GGA-PBE run on AlN4ScY2 (#10) finished: average volume per atom = 12.4 A^3/atom
GGA-PBE run on Ba2CaO6W (#87) finished: average volume per atom = 15.2 A^3/atom; vs experimental value: volume = 14.76 Å³/atom (diffraction)
GGA-PBE run on Cs2Se2Te (#36) finished: average volume per atom = 41.4 A^3/atom
PET-OMat-S (machine-learned potential) run on bcc Nb finished: average volume per atom = 18.3 A^3/atom; vs experimental value: volume = 18.07 Å³/atom (diffraction)
GGA-PBE run on Mg3Pr (#225) (remark: not the ground state) finished: average volume per atom = 25.4 A^3/atom; vs experimental value: volume = 25.48 Å³/atom (diffraction)
r2SCAN meta-GGA run on MgHf2N3I (P4/mmm) finished: average volume per atom = 15.0 A^3/atom
PET-OMAD-S (machine-learned potential) run on ζ-C3Nb4 finished: average volume per atom = 12.3 A^3/atom
GGA-PBE run on S2Sn (#43) finished: average volume per atom = 30.6 A^3/atom
GGA-PBEsol run on Cr4NbTa (#186) finished: average volume per atom = 13.5 A^3/atom
GGA-PBE run on AlAsGaN (#160) finished: average volume per atom = 17.1 A^3/atom
r2SCAN meta-GGA run on AlGaIn2N4 (#6) finished: average volume per atom = 13.1 A^3/atom
GGA-PBE run on C2NbSiTa2 (#107) finished: average volume per atom = 14.2 A^3/atom
PET-MAD-S 1.6 (machine-learned potential) run on ε-FeSi finished: average volume per atom = 10.7 A^3/atom
PET-OMAD-S (machine-learned potential) run on KTlCl2 (P-3m1) finished: average volume per atom = 31.1 A^3/atom
rev-vdW-DF2 run on HfSTe (P3m1) finished: average volume per atom = 26.0 A^3/atom
r2SCAN meta-GGA run on Sn2V (#70) finished: average volume per atom = 20.1 A^3/atom; vs experimental value: volume = 20.24 Å³/atom (diffraction)
rev-vdW-DF2 run on O2PbSn (#99) finished: average volume per atom = 19.0 A^3/atom
SevenNet-l3i5 (machine-learned potential) run on LiBO2 (P21/c) finished: average volume per atom = 10.0 A^3/atom; vs experimental value: volume = 9.26 Å³/atom (diffraction)
MACE-MPA-0+D3(BJ) (machine-learned potential) run on MgZnO2 (P-4m2) finished: average volume per atom = 12.0 A^3/atom
GGA-PBE run on InGaAsSb (R3m) finished: average volume per atom = 29.8 A^3/atom
PET-OMat-S+D3(BJ) (machine-learned potential) run on Hf3S5Se (#8) finished: average volume per atom = 22.1 A^3/atom
MEAM (force field) run on AlN (F-43m) finished: average volume per atom = 10.4 A^3/atom; vs experimental value: AlN (P63mc): volume = 10.43 Å³/atom (diffraction)
GGA-PBE run on AlGaO6Sc2 (#146) finished: average volume per atom = 10.7 A^3/atom
r2SCAN meta-GGA run on HgSe3Te2Zn4 (#160) finished: average volume per atom = 26.2 A^3/atom